Calculated properties

GGA-PBEsol run on trigonal InCdGaF6 (space group P312, trigonal), (0001) in-plane biaxial strain of +3.6% finished: volume = 17.1 Å³/atom
GGA-PBEsol run on Co2FeAl (space group Fm-3m), +1.5% uniaxial strain along [111] finished: lowest optical phonon at the zone centre (negative if imaginary) = 234.8 cm⁻¹
r2SCAN+D4 run on trigonal InGa3Al2Sb6 (space group P3m1, trigonal) finished: calculated band gap = 0.19 eV
r²SCAN run on tetragonal scheelite BiVO4 (space group I4_1/a, tetragonal) finished: volume = 12.7 Å³/atom; vs observed: BiVO4 (Pbcn): volume = 13.46 Å³/atom (diffraction)
PET-OMAD-S (machine-learned potential) run on orthorhombic Zr2NbIr (space group Ama2, orthorhombic) finished: formation energy = -0.44 eV/atom
HSEsol run on monoclinic Ta5Ag (space group P2/m, monoclinic) finished: density of states within about 0.4 eV of the Fermi level = 0.782 states/eV per atom
r²SCAN run on hexagonal RbZnSb (space group P6_3/mmc, hexagonal) finished: lowest optical phonon at the zone centre (negative if imaginary) = 37.39 cm⁻¹, mean lattice thermal conductivity at 300 K = 2.899 W/(m K), lattice thermal conductivity across the c axis at 300 K = 3.720 W/(m K), lattice thermal conductivity along the c axis at 300 K = 1.257 W/(m K), mean lattice thermal conductivity at 300 K with a single isotope of each element = 2.963 W/(m K)
HSE run on cubic AgScIrPt (space group F-43m, cubic) finished: calculated band gap = 0.00 eV
HSE run on tetragonal W2Ti2Ge3Si5 (space group P4mm, tetragonal) finished: calculated band gap = 0.00 eV
HISS+SOC run on rhombohedral Ge3Si5 (space group R3m, rhombohedral), fixed Sn3Si5 cell finished: calculated smallest direct gap = 1.056 eV
r²SCAN run on monoclinic Nb8NiRu3 (space group C2/m, monoclinic) finished: mean distance from Ru to its 8 nearest neighbours = 2.748 Å, mean distance from Ni to its 8 nearest neighbours = 2.734 Å
GGA-PBEsol run on rhombohedral Ga4BAs5 (space group R3m, rhombohedral) finished: lowest optical phonon at the zone centre (negative if imaginary) = 45.47 cm⁻¹
PBEsol+D3+SOC run on trigonal MgZnSe2 (space group P3m1, trigonal), uniaxial [0001] strain of -2% finished: calculated band gap = 1.40 eV
SCAN run on K2CN2 (space group C2/m) finished: calculated smallest direct gap = 3.648 eV
HSE run on rhombohedral Mg2Zn3S3Te2 (space group R3m, rhombohedral), uniaxial [1-100] strain of +2% finished: mean transverse strain = -0.596 %
SCAN+rVV10 run on hexagonal Sc3Al4Ge2 (space group P-62m, hexagonal) finished: density of states within about 0.2 eV of the Fermi level = 0.480 states/eV per atom